Computed values

At the PET-OMat-S (machine-learned potential) level, delafossite CuInO2 [R-3m] shows a volume of 14.2 Å³/atom. Experiment gives it a volume of 13.60 Å³/atom (diffraction).
According to LAK, cubic Xe [Fm-3m, No. 225] has an onset of strong absorption (10 per μm) of 7.139 eV, a reflectance at 589 nm of 4.006 %, a refractive index at 589 nm of 1.500, an extinction coefficient at 589 nm of 0.000, a refractive index at 193 nm of 1.806 and an extinction coefficient at 193 nm of 0.011. In experiments on Xe (solid, Fm-3m), the refractive index is 1.443 (at 546.1 nm, solid at the triple point).
At the r²SCAN level, monoclinic CuNbSe3 [C2/m, No. 12] shows a volume of 23.5 Å³/atom.
According to GGA-PBEsol, CuFeBr2I2 [P1] has a volume of 31.3 Å³/atom.
At the GGA-PBEsol level, orthorhombic Cu2HfTe3 [Imm2, No. 44] shows a hole mass (harmonic mean over directions) of 0.414 m_e.
At the HSE06 level, Pt4AsN7 [R3] shows a calculated band gap of 0.88 eV.
According to MS2, tetragonal As2O3 [P-42_1c, No. 114] has a mean electron mass of 0.76 m_e.
According to r²SCAN, cubic LaAlF6 [Fm-3m, No. 225] (+2% axial strain in the [110] direction) has an energy relative to the unstrained cell of 1.010 meV/atom and a uniaxial stress, positive in tension of 0.938 GPa.
According to r²SCAN, trigonal ordered Hf0.25Zr0.75P [P-3m1, No. 164] (shear strain of +2.25% between the [11-20] and [1-100] directions) has a calculated band gap of 0.00 eV.
At the SevenNet-0+D3(BJ) (machine-learned potential) level, monoclinic C2H2Cl4 [P2_1/c, No. 14] shows a volume of 17.5 Å³/atom. Experimentally, it has a volume of 18.25 Å³/atom (150 K, diffraction).
At the r²SCAN level, orthorhombic Mn5Co6Cd [Cmmm, No. 65] (remark: doubtful: it includes the strain energy of another functional's geometry) shows an energy of formation of 0.03 eV/atom.
At the mBEEF level, rhombohedral Bi3Se4 [R-3m, No. 166] ((0001) biaxial strain, ε∥ = -3%, ε⊥ = 0) shows a density of states within about 0.2 eV of the Fermi level of 0.474 states/eV per atom.
According to r2SCAN-L, trigonal Cd7Sn2 [P-31m, No. 162] (remark: doubtful: it includes the strain energy of another functional's geometry) has an energy of formation of 0.07 eV/atom.
At the sX-LDA level, tetragonal KCuBi2O2Se2 [P-4m2, No. 115] (constrained to the AgCuBi2O2Se2 lattice) shows a calculated band gap of 1.59 eV.
According to BLYP, tetragonal La2AsBi [P4/mmm, No. 123] (remark: without LO-TO splitting) has a top optical phonon of 128 cm-1.
At the PET-OMat-S (machine-learned potential) level, orthorhombic CdGePSb [I2_12_12_1, No. 24] shows a lowest optical phonon at the zone centre (negative if imaginary) of 43.07 cm⁻¹.
According to WC, rhombohedral InGaPSb [R3m, No. 160] (remark: doubtful: it includes the strain energy of another functional's geometry) has an energy of formation of -0.06 eV/atom.
According to r2SCAN+rVV10, monoclinic TaMo6Cr [C2/m, No. 12] (ordered C2/m structure) has a density of states within about 0.4 eV of the Fermi level of 0.526 states/eV per atom.
At the SCAN level, orthorhombic CaPb2Hf3O9 [Cmmm, No. 65] (pressure: 4.5 GPa) shows a calculated band gap of 3.42 eV.
According to HSE06, hexagonal InBi [P-6m2, No. 187] (+2% strain along [0001], no Poisson relaxation) (remark: doubtful: it relaxed to a cell whose proportions differ from the given one's by over 8%) has a density of states within about 0.2 eV of the Fermi level of 0.449 states/eV per atom, a mean Fermi velocity of 11.93 10⁵ m/s, an energy relative to the unstrained cell of 3.800 meV/atom and a uniaxial stress, positive in tension of 1.696 GPa.
At the r²SCAN level, monoclinic GaInO3 [P2/m, No. 10] shows a volume of 16.8 Å³/atom. In the lab, GaInO3 (P63/mmc) shows a volume of 11.42 Å³/atom (diffraction).
At the GGA-PBEsol level, trigonal CuZnO2 [P3m1, No. 156] (+2% strain along [1-100], no Poisson relaxation) (remark: doubtful) shows a uniaxial stress, positive in tension of 3.898 GPa.
According to HSE06, FeCoPd6 [P4/mmm] (at 10 GPa) has a calculated band gap of 0.00 eV.
According to HISS, orthorhombic Cu2MnZrS4 [Fmm2, No. 42] has a net moment of 0.00 μB/atom.
At the PBEsol+DMFT level, CsCl-type RhIn [Pm-3m] (+0.5% biaxial strain in the (110) plane) shows a largest lasting moment of a d shell in the paramagnet of 0.086 μB, a largest instantaneous moment of a d shell of 1.145 μB and a mass enhancement of the quasiparticles of 1.145.
According to HSE06+D3, trigonal MgAl2GeO6 [P-3m1, No. 164] (-1.6% (0001) biaxial strain) has a volume of 10.3 Å³/atom.
According to HSE06, tetragonal TaCo4Al5 [P4/mmm, No. 123] ((001) biaxial strain, ε∥ = +1%, ε⊥ = 0) has a calculated band gap of 0.00 eV.
According to PBEsol+DMFT, cubic BaNbO3 (-0.5% (111) biaxial strain) has a largest lasting moment of a d shell in the paramagnet of 0.194 μB, a largest instantaneous moment of a d shell of 1.488 μB and a mass enhancement of the quasiparticles of 1.237.
At the MACE-MPA-0 (machine-learned potential) level, monoclinic KAuPSe3 [C2/m, No. 12] (+2.4% axial strain in the [100] direction) shows a volume of 28.7 Å³/atom.
At the r²SCAN level, monoclinic PbZrSi2O7 [C2, No. 5] shows a volume of 13.1 Å³/atom.
According to r²SCAN, Pu2C3-type Y2C3 (pressure: 4 GPa) has a density of states within about 0.4 eV of the Fermi level of 0.335 states/eV per atom.
At the PBEsol+DMFT level, orthorhombic Rb4ZrTiSb4 [I222, No. 23] shows a largest lasting moment of a d shell in the paramagnet of 0.081 μB and a largest instantaneous moment of a d shell of 1.576 μB.